Simulation summary

When a sheet of Sb2Te3 (space group R-3m) (3 layers) is calculated with LAK, the valence band maximum below the vacuum level is 4.3 eV.
We ran DFT-HSE06 on a 2D sheet of Ga$_5$InSeTe$_5$ (remark: doubtful) and found that its valence band maximum below the vacuum level is 5.7 eV.
When the (11$\bar{2}$0) surface of AlGaO$_3$ (space group R3c, No. 161) (film thickness 7.3 Å) is calculated with HSE06@PBE, the valence band maximum below the vacuum level is 8.4 eV.
When a sheet of GaSe (under +2% of biaxial strain in its plane) is calculated with DFT-PBEsol, the valence band maximum below the vacuum level is 5.8 eV.
When the (100) surface of CGeSi$_2$ (space group Pmn2$_1$, No. 31) (film thickness 8.5 Å) is calculated with DFT-PBEsol, the valence band maximum below the vacuum level is 4.8 eV.
We ran DFT-PBE on the (010) surface of Mg$_3$O$_5$Zn$_2$ (space group Immm, No. 71) (film thickness 8.6 Å) and found that its valence band maximum below the vacuum level is 5.2 eV.
When the (100) surface of β-GaInO$_3$ (film thickness 12.7 Å) is calculated with DFT (LDA), the valence band maximum below the vacuum level is 7.0 eV.
We ran DFT-PBEsol on the (11$\bar{2}$0) surface of Al$_4$GaSb$_5$ (space group R3m, No. 160) (film thickness 8.7 Å) and found that its valence band maximum below the vacuum level is 4.8 eV.
We ran r²SCAN+D3(BJ) on a sheet of 3R-MoS2 (space group R3m) (2 layers) (remark: doubtful) and found that its valence band maximum below the vacuum level is 5.6 eV. In the lab, MoS2 (2H monolayer, P63/mmc) shows an ionisation energy of 6.02 eV (monolayer, UPS).
When a 2D sheet of BiSbSe$_2$Te (space group R3m, No. 160) (3-layer stack) is calculated with PBEsol+D3 (remark: doubtful), the valence band maximum below the vacuum level is 5.1 eV.
We ran DFT-PBE on the (010) surface of InN$_4$Sc$_3$ (space group C2/m, No. 12) (film thickness 8.1 Å) and found that its valence band maximum below the vacuum level is 3.8 eV.
We ran HSE06@PBE on the (11$\bar{2}$0) surface of CdSSeZn (space group R3m, No. 160) (film thickness 6.1 Å) and found that its valence band maximum below the vacuum level is 6.5 eV.
We ran DFT-PBEsol on the (001) surface of rock-salt NY (film thickness 12.3 Å) and found that its valence band maximum below the vacuum level is 3.3 eV.
We ran DFT (LDA) on the (11$\bar{2}$0) surface of MgO$_2$Zn (space group R$\bar{3}$m, No. 166) (film thickness 6.1 Å) and found that its valence band maximum below the vacuum level is 5.3 eV.
When a (10$\bar{1}$0)-cut slab of OZn (~11 Å thick, outermost Zn replaced by Mg) is calculated with DFT-PBE, the valence band maximum below the vacuum level is 5.1 eV.
We ran DFT-r2SCAN on the (100) surface of costibite CoSSb (film thickness 3.6 Å) and found that its valence band maximum below the vacuum level is 4.9 eV.